DFT results

1. cubic BAs (F-43m), +1% biaxial strain in the (001) plane: GLLB-SC hole eff. mass (directional harmonic avg.) 0.224 m0
2. Cu3Sc2GaO6 (C2/m): LDA (remark: doubtful) hole eff. mass (directional harmonic avg.) 3.272 m0
3. InAlPAs (Pmm2), -1.5% biaxial strain in the (001) plane: r²SCAN+D4 hole eff. mass (directional harmonic avg.) 0.233 m0, strain energy 3.763 meV/atom, ⟨σ∥⟩ (tension positive) -1.694 GPa
4. rock salt BaTe, uniaxial ε_[110] = +1.5%, ε⊥ = 0: PBE+D3(BJ) hole eff. mass (directional harmonic avg.) 0.391 m0, strain energy 1.470 meV/atom, uniaxial stress σ (positive in tension) 0.776 GPa
5. monoclinic Al₃BN₄ (Cm, monoclinic): PBEsol hole eff. mass (directional harmonic avg.) 0.815 m0, highest Γ-point phonon frequency of the simulation cell 831.1 cm-1
6. trigonal AlInScN₃ (P3m1, trigonal): PBE hole eff. mass (directional harmonic avg.) 0.688 m0
7. InAlN2 (R3m), +3% biaxial strain in the (0001) plane, other dimensions held: PBE hole eff. mass (directional harmonic avg.) 0.293 m0
8. ZnSe, at 1.5 GPa: GLLB-SC hole eff. mass (directional harmonic avg.) 0.277 m0 [measured: ZnSe (zincblende, F-43m) at ambient pressure: hole mass = 0.6 m_e (300 K)]
9. wurtzite BeSe (P6₃mc, hexagonal): PBEsol hole eff. mass (directional harmonic avg.) 0.437 m0, isotropic shear modulus μ (Hill approximation) 53.03 GPa, VRH Young's modulus 130.4 GPa, elastic stiffness constant C11 156.9 GPa, elastic stiffness constant C12 48.80 GPa
10. AlAs, +0.5% [001] uniaxial strain: PBE+D3(BJ) hole eff. mass (directional harmonic avg.) 0.238 m0, strain energy 0.133 meV/atom, uniaxial stress σ (positive in tension) 0.375 GPa
11. HfNiSi (F-43m): vdW-DF-cx hole eff. mass (directional harmonic avg.) 0.724 m0, isotropic shear modulus μ (Hill approximation) 92.40 GPa, VRH Young's modulus 233.7 GPa, elastic stiffness constant C11 288.0 GPa, elastic stiffness constant C12 104.1 GPa
12. trigonal Be₂CaP₂ (P-3m1, trigonal), keeping the CaBe₂As₂ lattice: WC hole eff. mass (directional harmonic avg.) 0.279 m0
13. BeZnSe2 (R3m), +1.5% biaxial strain in the (0001) plane, other dimensions held: PBE hole eff. mass (directional harmonic avg.) 0.337 m0
14. trigonal AlYN₂ (P3m1, trigonal), -1% equibiaxial strain in (0001): LDA hole eff. mass (directional harmonic avg.) 1.326 m0, strain energy 1.596 meV/atom, ⟨σ∥⟩ (tension positive) -1.777 GPa
15. beta-SrCN₂, +1.6% equibiaxial strain in (0001), other strain components zero: PBEsol hole eff. mass (directional harmonic avg.) 0.886 m0, strain energy 2.881 meV/atom, ⟨σ∥⟩ (tension positive) 1.819 GPa
16. delafossite InAgO₂: AM05 (remark: doubtful: the gap is so narrow that the bands may be inverted) hole eff. mass (directional harmonic avg.) 1.496 m0
17. tetragonal Al₃PSb₂ (I-4m2, tetragonal), [001]–[100] shear strain: +2.25%: PBEsol hole eff. mass (directional harmonic avg.) 0.211 m0, strain energy 1.676 meV/atom, tangential stress 0.915 GPa
18. rhombohedral GeC (R-3m, rhombohedral), +3% [1-100] uniaxial strain: GFN1-xTB (tight binding) hole eff. mass (directional harmonic avg.) 0.234 m0, strain energy 8.776 meV/atom, uniaxial stress σ (positive in tension) 7.155 GPa
19. orthorhombic MgSe (Cmc2₁, orthorhombic): PBEsol hole eff. mass (directional harmonic avg.) 0.482 m0, isotropic shear modulus μ (Hill approximation) 14.51 GPa, VRH Young's modulus 39.55 GPa, highest Γ-point phonon frequency of the simulation cell 311.0 cm-1, Poisson's ratio from the Hill-averaged bulk and shear moduli 0.363, polycrystalline longitudinal elastic wave velocity vl 4.532 km/s
20. defect chalcopyrite Al₂ZnSe₄: LDA hole eff. mass (directional harmonic avg.) 0.382 m0
21. HT-CoLiO₂, -3% equibiaxial strain in (10-10): PBEsol+U (remark: doubtful) hole eff. mass (directional harmonic avg.) 3.369 m0
22. cubic Ga₄PAs₃ (P-43m, cubic): PBEsol hole eff. mass (directional harmonic avg.) 0.106 m0, isotropic shear modulus μ (Hill approximation) 45.48 GPa, VRH Young's modulus 112.9 GPa, elastic stiffness constant C11 115.3 GPa, elastic stiffness constant C12 51.53 GPa
23. tetragonal Zn₂MgSe₃ (I-4m2, tetragonal): PBE+D4 hole eff. mass (directional harmonic avg.) 0.301 m0
24. cubic Li₂S: AM05 hole eff. mass (directional harmonic avg.) 0.720 m0
25. half-Heusler PtHfGe: LDA hole eff. mass (directional harmonic avg.) 0.336 m0, isotropic shear modulus μ (Hill approximation) 67.60 GPa, VRH Young's modulus 179.7 GPa, elastic stiffness constant C11 238.1 GPa, elastic stiffness constant C12 143.5 GPa
26. GaP, at 2 GPa: PBE hole eff. mass (directional harmonic avg.) 0.201 m0 [measured: GaP (zincblende, F-43m) at ambient pressure: hole mass = 0.5 m_e (300 K)]
27. c-BP, [110]–[001] shear strain: +2.25%: r²SCAN+D4 hole eff. mass (directional harmonic avg.) 0.278 m0, strain energy 3.682 meV/atom, tangential stress 4.561 GPa
28. InAlP2 (P3m1): PBE hole eff. mass (directional harmonic avg.) 0.289 m0
29. B3 AlP: r2SCAN hole eff. mass (directional harmonic avg.) 0.366 m0
30. CdTe, +2.4% equibiaxial strain in (001): PBE+D3(BJ)+SOC hole eff. mass (directional harmonic avg.) 0.078 m0 [measured: unstrained CdTe (F-43m): hole mass = 0.72 mₑ (of the heavy hole)]
31. trigonal GaBP₂ (P3m1, trigonal): PBE hole eff. mass (directional harmonic avg.) 0.326 m0, isotropic shear modulus μ (Hill approximation) 79.35 GPa, VRH Young's modulus 189.5 GPa, elastic stiffness constant C11 204.4 GPa, elastic stiffness constant C12 47.58 GPa
32. rhombohedral Al4C3 (R-3m), at 15 GPa: r2SCAN hole eff. mass (directional harmonic avg.) 0.806 m0